DFT results

Formula & Space group & System & Functional & Remark & Result & measured \\
\hline
GeFe$_2$O$_4$ & Fd$\bar{3}$m & at 6 GPa & DFT (PBE) & - & V/N 10.4 Å³ per atom & GeFe2O4 (Fd-3m) at ambient pressure: volume = 10.63 Å³/atom (diffraction) \\
α-Sn & Fd$\bar{3}$m & at 1 GPa & PET-MAD-S 1.6 (machine-learned potential) & - & V/N 34.8 Å³ per atom & Sn (Fd-3m) at ambient pressure: volume = 34.19 Å³/atom (diffraction) \\
SiIn & F$\bar{4}$3m & - & PET-MAD-S 1.6 (machine-learned potential) & - & V/N 27.6 Å³ per atom & - \\
intermetallic PtHg$_2$ & P4/mmm & - & WC & - & DOS within ~0.2 eV of E$_F$ 0.340 states/eV per atom; average Fermi velocity 9.030 10⁵ m/s & - \\
ordered W$_{0.5}$Mo$_{0.5}$S$_2$ & P$\bar{3}$m1 & - & PET-OMAD-S (machine-learned potential) & doubtful: it includes the strain energy of another functional's geometry & heat of formation -0.94 eV/atom & - \\
Na3LiNiO3 & Cc & - & PBE+U & - & V/N 14.0 Å³ per atom & - \\
CaBaHfZrO6 & Pm & - & DFT (r2SCAN) & - & V/N 14.1 Å³ per atom & - \\
BaSrRu$_2$O$_6$ (barium strontium ruthenium oxide) & P4/mmm & - & DFT (r2SCAN) & doubtful: it includes the strain energy of another functional's geometry & heat of formation -2.04 eV/atom & - \\
M'-YTaO4 & P2/c & +1% uniaxial strain along [010], other dimensions held & PET-OMAD-S (machine-learned potential) & - & strain energy 0.680 meV atom⁻¹; σ (uniaxial, tension positive) 1.736 GPa & - \\
orthorhombic TiBaO$_3$ & - & under uniaxial strain of -1.6% in the [100] direction & DFT (PBE) & - & strain energy 1.762 meV atom⁻¹; σ (uniaxial, tension positive) -2.615 GPa & - \\
rutile HfO$_2$ & P4$_2$/mnm & - & vdW-DF2 & - & heat of formation -3.86 eV/atom & HfO2 (phase not stated): formation enthalpy = -1136 kJ/mol \\
LiGaAsCl & I212121 & - & PET-MAD-S 1.6+D3(BJ) (machine-learned potential) & - & V/N 22.2 Å³ per atom & - \\